When PdGe (Pnma) is measured, the volume is 15.75 Å³/atom (diffraction). With DFT-r2SCAN, we obtain for PdGe (space group P2<sub>1</sub>3) a volume of 16 Å³/atom. Calculations on Nb<sub>2</sub>As (space group I4/mmm) with DFT-r2SCAN yield a density of states within about 0.2 eV of the Fermi level of 0.659 states/eV per atom. Calculations on Ge<sub>3</sub>Bi<sub>2</sub>S<sub>6</sub> (space group R3m) with DFT-HSE06 yield a density of states within about 0.4 eV of the Fermi level of 0.146 states/eV per atom. With DFT-r2SCAN, we obtain for K<sub>2</sub>Ca<sub>2</sub>BiAs (space group P4mm) (under biaxial strain of +1.5% in the (001) plane, other dimensions fixed) an energy relative to the unstrained cell of 2.383 meV/atom and a mean in-plane stress, positive in tension of 0.663 GPa. Calculations on ScAlCO (space group P6<sub>3</sub>mc) with DFT-HSE06 yield a calculated smallest direct gap of 3.451 eV. Calculations on Mg3WAs3 (space group Cmcm) with PET-MAD-S 1.6 (machine-learned potential) yield a lowest optical phonon at the zone centre (negative if imaginary) of -87.76 cm⁻¹. Calculations on SrRh<sub>2</sub>B<sub>2</sub>N (space group I4/mmm) with SevenNet-l3i5 (machine-learned potential) yield a volume of 13 Å³/atom. With mBEEF, we obtain for Co<sub>2</sub>N (space group Pnnm) (under biaxial strain of +2.4% in the (001) plane, other dimensions fixed) a density of states within about 0.2 eV of the Fermi level of 0.785 states/eV per atom, an energy relative to the unstrained cell of 18.37 meV/atom and a mean in-plane stress, positive in tension of 13.04 GPa. With PBEsol+DMFT, we obtain for ordered TiSi<sub>0.5</sub>Ge<sub>1.5</sub> (space group P3m1) (fixed Sn<sub>2</sub>SiGe<sub>3</sub> cell) a largest lasting moment of a d shell in the paramagnet of 0.075 μB and a largest instantaneous moment of a d shell of 1.571 μB. Calculations on Al<sub>7</sub>AsSb<sub>6</sub> (space group R3m) with DFT-r2SCAN yield a formation energy of -0.3 eV/atom. With PET-MAD-S 1.6 (machine-learned potential), we obtain for Ca<sub>2</sub>NF (space group I4<sub>1</sub>/amd) a formation energy of -2.3 eV/atom. With RS-DDH, we obtain for KCs4CuO2Se (space group P4/mmm) a calculated smallest direct gap of 2.984 eV. With DFT-r2SCAN, we obtain for NbMoPd (space group P4/nmm) a lowest optical phonon at the zone centre (negative if imaginary) of 103.2 cm⁻¹. Calculations on CuBTeSe (space group Cc) with DFT-PBEsol yield a bulk modulus of 89 GPa. Calculations on SnH<sub>4</sub> (space group C2/c) (at 1 gigapascals) with rVV10 yield a calculated smallest direct gap of 4.661 eV. With DFT-r2SCAN, we obtain for HfSi<sub>2</sub>C<sub>3</sub> (space group P3m1) a hole mass (harmonic mean over directions) of 2.046 m_e. With r²SCAN+SOC, we obtain for Ta<sub>2</sub>ZnAl (space group Amm2) (biaxial ε<sub>∥</sub> = +1%, (001) plane) a density of states within about 0.2 eV of the Fermi level of 0.435 states/eV per atom, a mean Fermi velocity of 3.999 10⁵ m/s, an energy relative to the unstrained cell of 3.380 meV/atom and a mean in-plane stress, positive in tension of 3.293 GPa. Calculations on TiRh<sub>7</sub> (space group Fm-3m) with GFN1-xTB (tight binding) yield a volume of 14 Å³/atom. With vdW-DF-cx, we obtain for RuCuIn (space group P4/nmm) (remark: doubtful: it includes the strain energy of another functional's geometry) a formation energy of 0.1 eV/atom. With DFT-r2SCAN, we obtain for ScZrV<sub>2</sub>Bi<sub>2</sub> (space group I4mm) a density of states within about 0.2 eV of the Fermi level of 0.685 states/eV per atom. With DFT-PBEsol, we obtain for Ba<sub>2</sub>RuInO<sub>6</sub> (space group Fm-3m) (biaxial ε<sub>∥</sub> = +1.5%, (111) plane) (remark: not the ground state) a lowest optical phonon at the zone centre (negative if imaginary) of -66.97 cm⁻¹. Calculations on Mg<sub>4</sub>IrCu (space group I422) (at 7.5 gigapascals) with PET-OMAD-S (machine-learned potential) yield a lowest optical phonon at the zone centre (negative if imaginary) of 128.7 cm⁻¹. With vdW-DF-C09, we obtain for LaYPtPd (space group F-43m) a density of states within about 0.2 eV of the Fermi level of 0.709 states/eV per atom and a mean Fermi velocity of 5.659 10⁵ m/s. With DFT-r2SCAN, we obtain for Nb<sub>2</sub>MoRu (space group P4/mmm) an elastic Debye temperature of 433.0 K.